Simulation summary

Q: What does DFT-r2SCAN give for the (011̄2) face of tusionite (MnSn(BO₃)₂)?
A: The specific surface energy is 1.0 J/m².

Task: estimate the phonons alone in r²SCAN, at 300 K result for Nb₂BS (space group No. 194).
Answer: electron MFP at 300 K (r²SCAN, incl. SOC correction if any) 7.3 nm and phonon contribution to the electrical resistivity at 300 K 19.12 μΩ-cm

Task: estimate the a learned potential, harmonic, on a structure that the potential relaxed and DFT didn't result for Cs4FeMo3O12 (space group Cc).
Answer: lowest Γ-point optical phonon frequency from a machine-learned potential (negative if imaginary) 22 cm⁻¹, highest zone-centre mode wavenumber from an ML force field neglecting LO/TO splitting 947 cm⁻¹, lowest phonon frequency at cell-doubling wavevectors from a machine-learning potential (negative if imaginary) 12 cm⁻¹, most negative phonon frequency (MLIP, 0 if no imaginary modes) 0 cm⁻¹, phonon ω_max (MLIP) 947 cm⁻¹ and average phonon frequency from a machine-learning interatomic potential 307 cm⁻¹

Q: What does DFT-r2SCAN give for Ta2VC3 (space group P-3m1)?
A: The incompressibility is 298 GPa.

Task: estimate the DFT-r2SCAN result for V5P3 (space group P63/mcm) (remark: the magnetic order is undecided).
Answer: maximum on-site magnetic moment 0.75 μ_B, saturation magnetisation μ_0M_s 0.01 T, abs(P(E_F)) 1 % and energy advantage of parallel spin alignment over the best alternative arrangement -2 meV per magnetic atom

Q: What does r²SCAN+rVV10 give for NaLi2ErI6 (space group C2)?
A: The atomic volume is 34 Å³ per atom.

Task: estimate the DFT-r2SCAN result for SiTeS (space group No. 2).
Answer: highest hole effective mass in any crystal direction 6.62 m_0, energy separation between the highest and second-highest valence bands at the VBM k-point 1.10 eV, minimum splitting between the top two valence bands near the VBM 0.39 eV and splitting between the spin-up and spin-down valence band maxima 0.00 eV

Q: What does DFT-r2SCAN give for the (100) Ca₃Ag₄Al₇ surface (space group No. 12)?
A: The specific surface energy is 0.9 J/m².

Q: What does DFT-r2SCAN give for the (210) rock-salt indium monoarsenide surface?
A: The specific surface energy is 0.5 J/m².
When InAs (F-43m) is measured, the surface energy is 0.43 J/m² (single crystal, (110) face, indentation).

Task: estimate the PBEsol, with HSE06's band energies result for CsErTe₂ (space group No. 194).
Answer: percentage of hole resistivity due to acoustic phonon scattering (rounded to the nearest 5%) 5 %, hole transport relaxation time τ_h 7 fs, hole mobility μ_h along the tetragonal, trigonal or hexagonal c axis 0.0 cm2/V·s, hole mobility μ_h along the most favorable axis, calculated with full matrix elements 29 cm2/V·s, magnitude of the thermoelectric power α for hole doping of 10¹⁸ cm⁻³ within that model 570 μV K⁻¹ and HSE06 valence-band density-of-states mass 2.37 m_0

Q: What does DFT-r2SCAN give for Ag₂CdSiTe₂Se₂ (space group No. 5)?
A: The atomic volume is 28 Å³ per atom.

Q: What does r²SCAN+rVV10 give for ScB3O6 (space group C2)?
A: The D_calc is 2.56 g/cm^3, the decomposition energy (negative if stable) is 70 meV per atom and the atomization energy per atom is 6.92 eV atom⁻¹.

Task: estimate the DFT-HSE06 result for In₂Ga₃As₃S₃ (space group No. 25).
Answer: calculated band-gap energy 1.6 eV

Task: estimate the DFT-r2SCAN result for Sr₃Pd₂P₃ (space group No. 189).
Answer: magnetization M 0.0 μ_B/atom

Q: What does DFT-r2SCAN give for Mg2SiO4 (space group Fd-3m)?
A: The atomic volume is 9 Å³ per atom.
As measured, it has a volume of 9.36 Å³/atom (diffraction).

Q: What does HSE06 with independent particles, at long wavelengths give for Ba3SeO6 (space group C2/m) (wavelength: 193)?
A: The HSE06 independent-particle refractive index in the long-wavelength limit is 1.91 and the Δn(ω→0) (IPA on HSE06 bands) is 0.011.

Task: estimate the DFT-HSE06 result for RhTaO₄ (space group No. 109).
Answer: calculated band-gap energy 2.7 eV

Task: estimate the r²SCAN+rVV10 result for CuGa₃As₂Se₂ (space group No. 115).
Answer: formation energy -0.5 eV atom⁻¹

Q: What does DFT-r2SCAN give for WCo₂B₄ (space group No. 71)?
A: The magnetization M is 0.0 μ_B/atom.

Q: What does DFT-r2SCAN give for Cu2InAlS4 (space group I-42m)?
A: The D_calc is 4.19 g/cm^3, the decomposition energy (negative if stable) is 4 meV per atom and the atomization energy per atom is 4.00 eV atom⁻¹.

Task: estimate the DFT-r2SCAN result for manganotapiolite (manganese(II) tantalate).
Answer: D_calc 8.05 g/cm^3, decomposition energy (negative if stable) 8 meV per atom and atomization energy per atom 6.91 eV atom⁻¹
As measured, MnTa2O6 (columbite, Pbcn) has a density of 8.02 g/cm³ (X-ray density).

Task: estimate the DFT-r2SCAN result for Hf₂ZrIrN (space group No. 63).
Answer: D_calc 13.16 g/cm^3, decomposition energy (negative if stable) 8 meV per atom, atomization energy per atom 7.36 eV atom⁻¹ and Fermi-level density of states 0.42 per eV per atom

Q: What does DFT-r2SCAN give for the (013) surface of LaIrCu (space group Imma)?
A: The workfunction is 2.9 eV.

Q: What does r²SCAN+rVV10 give for the (001) surface of AgMgInSe3 (space group Cm)?
A: The specific surface energy is 0.6 J/m².